First-principles data

| Formula | Space group | Case | observed | Method | Remark | Result |
|---|---|---|---|---|---|---|
| Sn<sub>4</sub>SbAs<sub>2</sub> | I-42m | Cd at the Sb position, substituted fraction x = 1/5 | - | HSE06 | - | substitutional energy -0.4 eV |
| WIr8 | I4/mmm | (001) surface, 5.8 Å film | - | HISS | - | D(E) averaged from about 0.2 eV below to about 0.2 eV above E<sub>F</sub> 0.908 states/eV per atom |
| cesium silver iron chloride double perovskite | - | - | ordered moment 3.5 μB (for Fe, 1.5 K, neutron powder diffraction) | r2SCAN | not the ground state | maximum site-projected spin moment 4.035 μB |
| CuRu<sub>4</sub>Ti<sub>5</sub> | P4/m | neutral Ti vacancy defect (next to 8 Ru), 30-atom simulation cell | - | r2SCAN | - | mean radial shift ⟨Δr⟩ of the defect's first neighbours (negative if inward) 0.036 Å; largest atomic shift in the host crystal 0.110 Å |
| CdZn3Se2Te2 | Cm | (010) surface, 4.2 Å film | - | HISS | - | calculated direct band gap 3.736 eV |
| MnRb<sub>2</sub>I<sub>6</sub> | Fm-3m | (111) surface plane, 6.4-Å-thick slab | - | HSE06 | - | electron affinity 5.6 eV |
| NbCs<sub>2</sub>SeCl<sub>5</sub> | I4mm | (100) surface plane, 7.3-Å-thick slab | - | r2SCAN | - | surface energy 0.1 J m-2 |
| ZnPd<sub>2</sub>Fe | - | slab model of the (110) surface, t ≈ 8 Å, outermost Zn atoms replaced with In | - | PBEsol | doubtful | D(E) averaged from about 0.2 eV below to about 0.2 eV above E<sub>F</sub> 0.615 states/eV per atom; spin polarisation of the electronic states near the Fermi level -54.69 % |